We ran MS-B86bl on Au4NiCd (#123) and found that its density of states within about 0.2 eV of the Fermi level is 0.430 states/eV per atom.
We ran EAM (force field) on NiAg8 (#139) (remark: without LO-TO splitting) and found that its highest zone-center phonon frequency is 165 cm⁻¹.
When MgCdSi2As4 (#42) is calculated with PBEsol, the volume is 23.5 Å³ per atom.
We ran HSE06 on PtAl2SnO6 (#146) and found that its volume is 10.3 Å³ per atom.
When WAu5 (#65) is calculated with vdW-DF-cx, the density of states within about 0.2 eV of the Fermi level is 0.828 states/eV per atom.
We ran HSE06 on Cr3W3Ge2 (R32) (on the lattice of V3Cr3Ge2) and found that its density of states within about 0.2 eV of the Fermi level is 0.402 states/eV per atom.
Experiment gives unstrained ZnS (6H, P63mc) a band gap of 3.84 eV. When 6H-zinc monosulfide (#186) (+1% equibiaxial strain in (10-10)) is calculated with HSE06, the calculated smallest direct gap is 3.214 eV, the energy relative to the unstrained cell is 1.338 meV/atom and the mean in-plane stress, positive in tension is 1.324 GPa.
When W3In (#123) is calculated with r2SCAN (remark: doubtful), the mean Fermi velocity is 4.489 10⁵ m/s.
We ran r2SCAN on AlInBi4Se8 (#10) (+2% [100] uniaxial strain, lateral dimensions fixed) and found that its mean distance to the nearest neighbour is 2.715 Å, its shortest distance from In to its first shell of neighbours is 2.755 Å and its longest distance from In to its first shell of neighbours is 2.849 Å.
We ran B3PW91 on Ca4TeSF4 (#65) and found that its calculated band gap is 3.72 eV.
We ran r2SCAN on Cr2PtPdNi2 (P4/mmm) (remark: not the ground state; doubtful) and found that its density is 11.73 g/cm³, its mean distance to the nearest neighbour is 2.492 Å, its lattice constant a is 2.605 Å, its lattice constant c is 10.90 Å and its mean distance from the Cr site to its 12 nearest neighbours is 2.574 Å.
We ran r2SCAN on Ga2In3N5 (#12) and found that its volume is 11.4 Å³ per atom.
We ran HSE06 on La4WAs2Te (P2/m) and found that its volume is 30.4 Å³ per atom.
When BaNi3 (#166) is calculated with MACE-MPA-0 (machine-learned potential), the lowest optical phonon at the zone centre (negative if imaginary) is 52.51 cm⁻¹.
We ran WC on MnFeSi4 (#123) and found that its net magnetic moment is 0.06 μB per atom.
When Sc2ZrCo3 (#123) is calculated with HSE06, the calculated band gap is 0.00 eV.
Measurements on CuCr2Te4 (spinel, Fd-3m) find an ordered moment of 1.982 μB (for Cr, 298 K, B site). We ran HSE06 on spinel CuCr2Te4 (ferromagnetic alignment) and found that its largest spin moment on one atom is 3.223 μB.
We ran r2SCAN on LaZnAl (P63mc) (remark: doubtful: the average over energy may be far from the value at the Fermi level itself, and can even change the other way) and found that its density of states within about 0.2 eV of the Fermi level is 0.145 states/eV per atom.
We ran r2SCAN on Ag7AuAl2Sb (#8) and found that its volume is 17.7 Å³ per atom.
When Ti4C3O (#65) is calculated with HSE12s, the volume is 9.8 Å³ per atom.
We ran HSE06+D3 on YSeCl (#59) and found that its calculated smallest direct gap is 3.329 eV.
When IrRhZnGa (F-43m) is calculated with HSE06, the calculated band gap is 0.00 eV.
We ran MS-PBEl on Sn2NbSe5S (#8) (remark: doubtful: it includes the strain energy of another functional's geometry) and found that its formation energy is -0.43 eV per atom.
We ran PBEsol on Sc3PTe2 (#15) and found that its density of states within about 0.4 eV of the Fermi level is 0.508 states/eV per atom.
When Cs2PdHgBr6 (#139) (uniaxially strained by -2% along [100]) is calculated with HSE06, the calculated band gap is 2.51 eV.
We ran SevenNet-0 (machine-learned potential) on Co8Fe4SnSi3 (#221) and found that its longitudinal speed of sound in a polycrystal is 5.982 km/s, its transverse speed of sound in a polycrystal is 2.355 km/s and its elastic Debye temperature is 350.4 K.
We ran LC-ωPBE on GaAl4As4Sb (Imm2) (-1.5% biaxial strain in the (001) plane) (remark: doubtful: the k-mesh, or the interpolation on it, may be too coarse) and found that its calculated band gap is 7.31 eV.
When SrSbAsO6 (P312) is calculated with r2SCAN, the lattice constant a is 5.091 Å, the lattice constant c is 5.426 Å, the density is 5.184 g/cm³ and the mean distance to the nearest neighbour is 1.942 Å.
Experimentally, CO2 (Pa-3) at ambient pressure has a volume of 14.82 Å³/atom (150 K, diffraction). We ran rVV10 on carbon dioxide (#166) (under 0.5 GPa) and found that its volume is 13.2 Å³ per atom.
When CoCu3Pt4 (#123) is calculated with r2SCAN, the volume is 13.5 Å³ per atom.
When MnCoAl2 (#123) is calculated with r2SCAN, the density of states within about 0.2 eV of the Fermi level is 0.574 states/eV per atom, the mean Fermi velocity is 4.149 10⁵ m/s, the spin polarisation near the Fermi level is -12.08 % and the largest spin moment on one atom is 3.094 μB.
When YSeH (P-6m2) is calculated with HSEsol, the calculated smallest direct gap is 2.632 eV and the median energy of the optical transitions is 5.817 eV.